SrZn₂Sb₂ (space group P3̄m1, trigonal), +4.5% equibiaxial strain in (0001) by r2SCAN meta-GGA => lattice constant a 4.710 Å, c 7.494 Å, crystallographic density Dx 5.327 g/cm3, mean nearest-neighbour (NN) spacing 2.885 Å, minimum distance from Sr to its nearest neighbors 3.398 Å, maximum first-shell bond length around strontium 3.398 Å; vs experiment: unstrained SrZn2Sb2 (P-3m1): a = 4.503, c = 7.721 Å (polycrystal)
CaCN₂ (space group R3̄m, rhombohedral), pressure: 2 GPa by GGA-PBEsol => effective mass of electrons 0.60 m_0